Simulation summary

With HSE06@PBE, we obtain for the Ga$_{3}$PAs$_{2}$ (100) surface [Imm2, No. 44] (7.9 Å slab) a calculated minimum vertical band gap of 1.924 eV.
Calculations on the SnGe$_{2}$O$_{6}$ (001) surface [C2/c, No. 15] (7.9 Å slab) with HSE06@PBE yield a calculated minimum vertical band gap of 2.760 eV.
With HSE03, we obtain for TiGeO$_{4}$ [Cmmm, No. 65] a calculated minimum vertical band gap of 2.530 eV.
With HSE06@PBE, we obtain for the Hf$_{2}$S$_{3}$O (001) surface [P2$_{1}$, No. 4] (6.6 Å slab) a calculated minimum vertical band gap of 2.693 eV.
With HSE06@PBE, we obtain for the ordered Ga$_{0.2}$Al$_{0.8}$As (100) surface [Imm2, No. 44] (8.1 Å slab) a calculated minimum vertical band gap of 1.842 eV.
With HSEsol, we obtain for NaLi$_{2}$Sc$_{3}$N$_{3}$Cl$_{3}$ [Cm, No. 8] a calculated minimum vertical band gap of 4.808 eV.
With PBE0@PBE, we obtain for the ordered In$_{0.25}$Ga$_{0.5}$Al$_{0.25}$P (010) surface [Cm, No. 8] (5.9 Å slab) a calculated minimum vertical band gap of 2.024 eV.
In the lab, bulk In2O3 (cubic, Ia-3) shows a band gap of 2.8 eV. With HSE06@PBE, we obtain for the rhombohedral In$_{2}$O$_{3}$ (0001) surface (9.8 Å slab) a calculated minimum vertical band gap of 2.650 eV.
Experiment gives CdSnO3 (R-3) a band gap of 3.07 eV (ilmenite). Calculations on ilmenite CdSnO$_{3}$ with AM05 yield a calculated minimum vertical band gap of 1.184 eV.
In the lab, bulk LiF (NaCl structure, Fm-3m) shows a band gap of 13.6 eV. Calculations on the rock-salt LiF (001) surface (22.0 Å slab) with PBE+D3(BJ) yield a calculated minimum vertical band gap of 6.951 eV.
Calculations on the (11-20) surface of SnSiGe2 [P3m1] (4.1 Å film, hydrogen-capped) with PBEsol yield a calculated minimum vertical band gap of 2.792 eV.
Calculations on a sheet of InGaSe2 [R3m] (3 layers) with PBE+D3(BJ) yield a calculated minimum vertical band gap of 0.795 eV.
In experiments on bulk HgI2 (P42/nmc), the band gap is 2.13 eV (300 K). Calculations on a 2D sheet of coccinite (HgI$_{2}$) (3 layers thick) with r²SCAN+D3(BJ) yield a calculated minimum vertical band gap of 1.727 eV.
With r²SCAN, we obtain for a (110)-cut slab of cesium iodide (CsI) (approx. thickness 10 Å, K instead of the outermost Cs) a calculated minimum vertical band gap of 3.563 eV.
With PBEsol+D3(BJ), we obtain for the ordered Cd$_{0.5}$Zn$_{0.5}$S (11$\bar{2}$0) surface [R3m, No. 160] (8.0 Å slab) a calculated minimum vertical band gap of 1.890 eV.
Experiment gives Cd0.5Zn0.5S0.5Se0.5 (wurtzite, P63mc) a band gap of 2.45 eV (film, 300 K, optical transmission). With HSE06@PBE, we obtain for ordered Cd$_{0.5}$Zn$_{0.5}$S$_{0.5}$Se$_{0.5}$ [R3m, No. 160] a calculated minimum vertical band gap of 1.387 eV.
With PBE, we obtain for the (11$\bar{2}$0) surface plane of yttrium indium phosphide (YInP$_{2}$) [R$\bar{3}$m, No. 166] (8.0 Å slab) a calculated minimum vertical band gap of 0.366 eV.
With HSE06@PBE, we obtain for SrZnNF [P4/nmm] a calculated minimum vertical band gap of 2.549 eV.
With HSE06@PBE, we obtain for the ordered In$_{0.5}$Ga$_{0.25}$Al$_{0.25}$As (010) surface [Cm, No. 8] (6.2 Å slab) a calculated minimum vertical band gap of 1.196 eV.
With HSE06@PBE, we obtain for BeZn$_{2}$S$_{2}$Te [Imm2, No. 44] a calculated minimum vertical band gap of 2.333 eV.
Calculations on the NaCl-type BaTe (110) surface (5.0 Å slab) with HSE06 yield a calculated minimum vertical band gap of 3.145 eV.
With PW91, we obtain for the β-Ge$_{3}$N$_{4}$ (0001) surface [P6$_{3}$/m, No. 176] (6.2 Å slab) a calculated minimum vertical band gap of 1.135 eV.
Calculations on the Al$_{2}$CS (11$\bar{2}$0) surface [P3m1, No. 156] (5.2 Å slab) with HSE06@PBE yield a calculated minimum vertical band gap of 1.657 eV.
Calculations on the Ruddlesden-Popper Ba$_{2}$PbO$_{4}$ (001) surface [I4/mmm, No. 139] (20.1 Å slab) with HSE06@PBE yield a calculated minimum vertical band gap of 2.525 eV.